Crystal	Space group	System	experiment	Theory	Remark	Result
AlInN3Sc	P3m1, no. 156	-	-	PBEsol	-	mass density 5.913 g/cm³; average nearest-neighbor distance ⟨d_NN⟩ 2.171 angstrom; lattice constant a 3.122 angstrom; c-axis lattice parameter 7.612 angstrom; mean bond length between the In site and its 6 nearest neighbours 2.291 angstrom
ordered NbW0.5Mo0.5Te4	Pmm2, no. 25	-	-	PBEsol	doubtful	density of states N(E) averaged over approximately E_F ± 0.4 eV 0.512 states/eV per atom
MoSi2Ti	Pmc21, no. 26	+1.5% isotropic strain within the (100) plane	-	PBE	-	volume per atom 14.7 Å3/atom
ordered Sn0.5Ge0.5O2	P21/c, no. 14	-	-	PBEsol	-	directionally averaged hole effective mass (harmonic mean) 1.931 m0
PtS4Ti	P2/m, no. 10	-	-	HSE06	-	calculated direct gap E_g,dir 1.252 eV
CoPdNi2Ge4	Pm	-1.2% biaxial strain in the (001) plane	-	PET-OMat-S (machine-learned potential)	-	energy relative to the unstrained structure 2.416 meV per atom; average in-plane normal stress (+ tensile, − compressive) -2.283 GPa
Pd3PtGe2Si2	Pm	+1% uniaxial strain along [100]	-	LDA	-	density of states N(E) averaged over approximately E_F ± 0.2 eV 0.262 states/eV per atom
zinc-blende gallium nitride	F-43m, no. 216	-	GaN (P63mc): volume = 11.52 Å³/atom (diffraction)	BLYP	-	volume per atom 12.3 Å3/atom
MoSTe	-	free-standing 2D crystal	-	PBE	-	average nearest-neighbor distance ⟨d_NN⟩ 2.532 angstrom; vertical height h between the lowest and highest atoms 3.377 angstrom; lattice constant a 3.365 angstrom; mean bond length between the Mo site and its 3 nearest neighbours 2.438 angstrom
BiCaO6Ta	F-43m, no. 216	keeping the CaTaNbO6 lattice	-	rSCAN	-	calculated bandgap energy 2.31 eV
AgAlMnPt	F-43m, no. 216	-	-	LDA	-	density of states N(E) averaged over approximately E_F ± 0.2 eV 0.504 states/eV per atom; average v_F 5.371 10⁵ m/s; spin polarisation of the electronic states near the Fermi level -29.88 %; maximum spin magnetic moment on a single atom 3.376 Bohr magnetons
ordered GaP0.2As0.8	R3m, no. 160	-	-	GFN1-xTB (tight binding)	-	bulk modulus K 59 GPa